Computed values

| Compound | Symmetry | experimental value | Method | V/N [Å³/atom] |
|---|---|---|---|---|
| tetragonal CaNiO | P4_2/mmc | - | PBEsol | 14.1 |
| hexagonal LaZnSi | P-6m2 | - | r2SCAN | 22.6 |
| monoclinic SrCaHf2Sb4 | P2/m | - | r2SCAN | 29.1 |
| Ti5Cu3 | Im-3m | - | r²SCAN+rVV10 | 14.6 |
| BaH2TeO2F4 | Pmn21 | - | r²SCAN+D3(BJ)-ATM | 13.5 |
| MgScNO | P4/mmm | - | PBEsol | 10.5 |
| monoclinic Mg3ZnAl | C2/m | - | r²SCAN+D3(BJ) | 19.4 |
| Mg2Zn2S3Te | Cm | - | PBEsol | 22.9 |
| rhombohedral ordered Hf1.5Zr0.5Se3 | R-3 | - | PBEsol | 22.3 |
| GdCoSi3 | I4mm | - | CHGNet 0.3.0 (machine-learned potential) | 15.8 |
| Sr2Au2PAs | P-6m2 | - | PBEsol | 23.3 |
| tetragonal BaGeP2 | I-42d | - | r2SCAN | 25.9 |
| monoclinic Pb3GeSi14C2 | Pm | - | r2SCAN | 20.7 |
| Cs2TcBr4I2 | I4/mmm | - | PET-OMAD-S (machine-learned potential) | 33.8 |
| Mo4Al3SiGe4 | Imm2 | - | r2SCAN | 14.8 |
| rock-salt PbPo | - | volume 35.77 Å³/atom (diffraction) | PBEsol | 35.5 |